DFT results

Compound	Symmetry	Case	Theory	Remark	Result	measured
cubic lanthana	Ia-3	window: 120 400	DFT (r2SCAN)	-	strongest Raman line between 120 and 400 cm⁻¹ 299 cm⁻¹; scattering efficiency of the strongest Raman line between 120 and 400 cm⁻¹ 301.3 10⁻⁹ per cm and steradian; scattering efficiency of all the Raman lines between 120 and 400 cm⁻¹, longitudinal ones aside 538.1 10⁻⁹ per cm and steradian; share of the strongest Raman line between 120 and 400 cm⁻¹ in the spectrum's area 51 %; highest vibration at Γ, without the longitudinal shift 512 cm⁻¹	La2O3 (P-3m1): highest zone-centre phonon = 408 cm⁻¹ (single crystal, Raman spectroscopy)
rhombohedral Sn4As2Te	R-3m	-	r²SCAN, from the optical spectrum	-	plasma energy of the free electrons 3.25 eV	-
Li5B4	P-3m1	-	DFT (r2SCAN)	-	volume 12.7 Å³ per atom	-
tetragonal Mn10FeGe9N20	I-4	-	DFT (r2SCAN)	-	formation energy -0.39 eV per atom	-
tetragonal TcAlGe	I4mm	(110) face	DFT (r2SCAN)	-	surface energy 1.93 J/m²	-
rhombohedral ordered ScZr0.8Ti0.2CoNiAs2	R3m	-	Meep, on r²SCAN with the gap of HSE06	-	wire-grid extinction ratio at 365 nm 56.0 dB; wire-grid transmittance at 365 nm 59 %	-
monoclinic K11Bi5O12	Cm	element: Bi	r²SCAN+rVV10 with spin-orbit coupling	-	field gradient Vzz at Bi -237.37 10²¹ V/m²; asymmetry η of the gradient at Bi 0.00; quadrupole coupling of ²⁰⁹Bi 2422.1 MHz; frequency of ²⁰⁹Bi's highest NQR line 403.7 MHz	-
hexagonal vanadium(V) oxide	P6/mmm	-	hybrid DFT (HSE06)	-	net magnetic moment 0.00 μB per atom	-
monoclinic CdAu2SnS4	P2/c	temperature: 300	hybrid DFT (HSE06)	-	lattice thermal conductivity along c at 300 K by the Boltzmann equation in HSE06 2.87 W/(m K)	-
AgPbZrNbO6	R3	-	r²SCAN, static, by perturbation theory	-	static d for like polarisations in the best direction 11.19 pm/V; powder's static d 6.84 pm/V	-
Nb6SnBi	Pm-3	-	Meep, on r²SCAN	-	wire-grid extinction ratio at 365 nm 36.0 dB; wire-grid transmittance at 365 nm 66 %	-
tetragonal Dy2CdGe2	P4/mbm	-	DFT (r2SCAN)	-	resistivity at 300 K of a square wire 8 nm wide in r2SCAN 48.9 μΩ cm	-
hexagonal KC6	P6/mmm	(0001) face	DFT (r2SCAN)	-	surface energy 0.20 J/m²	-
cubic ordered PbSe0.75S0.25	Pm-3m	-	r²SCAN+rVV10	-	net magnetic moment 0.00 μB per atom	-
hexagonal Mo2CrB6P12	P-62m	(11-20) face, ISPIN = 1	DFT (r2SCAN)	may be polar	surface energy 1.84 J/m²	-
hexagonal Ti3C2Se	P63/mmc	-	r²SCAN with the coupling to phonons	-	Sommerfeld coefficient γ in r2SCAN 3.04 mJ/(mol K²)	-